Calculated properties

r2SCAN+D4 gives ordered LaScTe<sub>0.5</sub>Se<sub>2.5</sub> (Amm2) a magnetization M of 0.0 μB per atom.
HSE06 predicts that ordered Hg<sub>0.25</sub>Zn<sub>0.75</sub>Se<sub>0.5</sub>S<sub>0.5</sub> (Fmm2) has a magnetization M of 0.0 μB per atom.
r2SCAN gives Ti<sub>8</sub>N<sub>7</sub> (P-3m1) a magnetization M of 0.0 μB per atom.
PBEsol gives CoNi3H8 (Pm-3m) a magnetization M of 0.0 μB per atom.
HSE06 gives GeSi7O16 (Cmmm) a magnetization M of 0.0 μB per atom.
PBEsol predicts that PaAu2Sn (Fm-3m) has a magnetization M of 0.0 μB per atom.
r2SCAN+rVV10 gives ordered InSe<sub>0.5</sub>S<sub>0.5</sub> (P2<sub>1</sub>2<sub>1</sub>2<sub>1</sub>) a magnetization M of 0.0 μB per atom.
r2SCAN gives CaNaI<sub>3</sub> (R3c) a magnetization M of 0.0 μB per atom.
r2SCAN predicts that Cr4Al (R-3m) has a magnetization M of 0.0 μB per atom.
r2SCAN+U gives MnTlRb<sub>6</sub>O<sub>6</sub> (P2<sub>1</sub>) (remark: the magnetic order is undecided) a magnetization M of 0.0 μB per atom.
r2SCAN predicts that NbTiB<sub>4</sub> (Cmcm) has a magnetization M of 0.0 μB per atom.
PBEsol predicts that ScFeCo4Al2 (I41/amd) has a magnetization M of 0.6 μB per atom.
r2SCAN predicts that Ti<sub>2</sub>HfB<sub>2</sub>C<sub>2</sub> (R-3m) has a magnetization M of 0.0 μB per atom.
r2SCAN predicts that Pt<sub>2</sub>RuP<sub>6</sub> (P-31m) has a magnetization M of 0.0 μB per atom.
r2SCAN predicts that C14 Laves phase Au<sub>2</sub>K (P6<sub>3</sub>/mmc) has a magnetization M of 0.0 μB per atom.
r2SCAN predicts that Co<sub>4</sub>RbTe<sub>4</sub> (C2/m) has a magnetization M of 0.0 μB per atom.
r2SCAN predicts that PtRe<sub>7</sub> (P-6m2) has a magnetization M of 0.0 μB per atom.
Experimentally, YCo4Ga (alloy, P6/mmm) has a saturation moment per atom of 0.7167 μB (4 K, magnetisation to 9 T). revTPSS gives YCo4Ga (Cmmm) a magnetization M of 0.0 μB per atom.
r2SCAN+rVV10 predicts that Ba<sub>4</sub>P<sub>6</sub>N<sub>12</sub>S (I-43m) has a magnetization M of 0.0 μB per atom.
r2SCAN+D4 predicts that Y<sub>2</sub>GeI<sub>2</sub> (R-3m) has a magnetization M of 0.0 μB per atom.
HSE06 gives Mg<sub>2</sub>Ba<sub>4</sub>B<sub>3</sub>C<sub>9</sub>O<sub>15</sub>N<sub>9</sub> (R3) a magnetization M of 0.0 μB per atom.
r2SCAN+U predicts that CuO (P4/mbm) has a magnetization M of 0.2 μB per atom.
r2SCAN gives InPdTiLi (F-43m) a magnetization M of 0.0 μB per atom.
r2SCAN+rVV10 predicts that Sc<sub>3</sub>Te<sub>2</sub>Se (I4/mmm) has a magnetization M of 0.0 μB per atom.